DFT results

C16 Zr2Ni in I4/mcm, (101) surface, 6.1 Å film; PW91; calculated band gap: 0.0 eV; vs experimental value: bulk Zr2Ni (I4/mcm): band gap = 0 eV (a metal, no gap)
(110) LiBO<sub>2</sub> surface in I-42d, 7.4 Å thick film; PBE; calculated band gap: 5.4 eV; vs experimental value: bulk LiBO2 (P21/c): optical gap = 7.56 eV (vacuum-UV transmission cutoff)